Simulation summary

formula  space group  system  theory  calculated bandgap energy [eV]  observed
CuAgO  P4₃22  -  HSEsol  1.61  -
(110) rocksalt PbTe surface  Fm-3m  t_film = 11.5 Å  HSE06  0.52  bulk PbTe (rock-salt, Fm-3m): band gap = 0.3 eV
Nb₂LiNaO₆  R3  -  LDA  3.20  -
(11-20) MoP surface  P6₃/mmc  t_film = 6.4 Å  r2SCAN  0.00  bulk MoP (P-6m2): band gap = 0 eV (a metal, no gap)
(010) SnGeN₂ surface  Ima2  t_film = 7.7 Å  HSE06+D3(BJ)  2.09  -
BiSb3STe5  Cm  -  r²SCAN0+D4  1.09  -
MnW₃  R-3m  -  LDA  0.00  -
CdCl₂  R-3m  -  r2SCAN  4.09  band gap = 6.4 eV (single crystal, near-normal-incidence reflectance)
monoclinic HfO2  P21/c  -  HSE06@PBE  5.89  band gap = 6.0 eV (monoclinic, approximate)
Bi2SSeTe  R3m  -  RPBE+D3  0.46  -
(110) zincblende GaSb surface  -  t_film = 6.5 Å  PBEsol  0.00  bulk GaSb (zincblende, F-43m): band gap = 0.81 eV (4 K)
SnGe3SSe3  Pm  -  HSE06  1.40  -
ZrTi  -  slab model of the (100) surface, approximately 8 Å in thickness, {11-20}-oriented in the parent hexagonal frame, niobium in place of the outermost titanium  WC  0.00  -
(010) MoW surface  Imma  t_film = 6.7 Å  LDA  0.00  -
In3AsSb2  Imm2  (010) surface, 13.5 Å film  PBEsol  0.30  -
Nb₂NaKO₆  P4/mmm  -  PBE0@PBE  4.14  -
MoPt2-type VPt2  Immm  (010) surface, 7.6 Å film  r2SCAN  0.00  -
(11-20) rhombohedral perovskite CsGeBr₃ surface  -  t_film = 16.0 Å  PBE0@PBE  3.46  -
(110) cubic LaH₂ surface  -  t_film = 4.0 Å  PBEsol  0.00  bulk LaH2 (Fm-3m): band gap = 0 eV (a metal, no gap)
(100) Te₅Se surface  C2  t_film = 17.5 Å  HSE06@PBE  0.71  -
TaNbC2  R-3m  (10-10) surface, 4.6 Å film  vdW-DF-cx  0.00  -
Si₄C₃Sn  Pm  -  r2SCAN  0.00  -
WSiGe  Cmmm  -  r2SCAN  0.00  -
VTiHf₂O₈  P-1  -  PBEsol  0.00  -